Q: What does r²SCAN give for YMg2Ga2 (space group P4/mmm)?
A: The ΔHf is -0.42 eV/atom.

Q: What does r²SCAN give for Zn16SbS15 (space group I-43m) (without spin polarization)?
A: The ΔHf is -0.87 eV/atom.

Task: estimate the r²SCAN result for Ba2AgO2Cl (space group R-3m).
Answer: ΔHf -2.25 eV/atom

Q: What does r²SCAN give for cristobalite-type BPO4 (space group I-4)?
A: The ΔHf is -2.48 eV/atom.

Task: estimate the r²SCAN result for wolframite-type ScTaO4.
Answer: ΔHf -3.49 eV/atom

Q: What does r²SCAN give for LaMg2Ga2 (space group P4/mmm)?
A: The ΔHf is -0.48 eV/atom.

Task: estimate the r²SCAN+rVV10 result for ZrAu2Zn (space group Fm-3m).
Answer: ΔHf -0.51 eV/atom

Task: estimate the HSE result for Si31Bi (space group I-43m).
Answer: ΔHf 0.06 eV/atom

Task: estimate the r²SCAN result for Ca15CuS16 (space group I4/mmm).
Answer: ΔHf -2.27 eV/atom

Task: estimate the r²SCAN+rVV10 result for Ti3PbB (space group Pm-3m).
Answer: ΔHf -0.41 eV/atom

Task: estimate the r²SCAN+rVV10 result for SrGaSiH (space group P3m1).
Answer: ΔHf -0.53 eV/atom

Task: estimate the r²SCAN+rVV10 result for LaOs4B4 (space group P4_2/n).
Answer: ΔHf -0.42 eV/atom

Q: What does r²SCAN+rVV10 give for Y2SnTe (space group P4/mmm)?
A: The ΔHf is -1.28 eV/atom.

Q: What does r²SCAN give for HfZrOs2 (space group Fm-3m)?
A: The ΔHf is -0.70 eV/atom.

Q: What does HSE give for Na7Lu8CuS16 (space group Cm)?
A: The ΔHf is -1.94 eV/atom.

Task: estimate the r²SCAN result for wurtzite GaN.
Answer: ΔHf -0.63 eV/atom
Measurements on GaN (P63mc) find a formation enthalpy of -160 kJ/mol (298 K, thermochemical tables).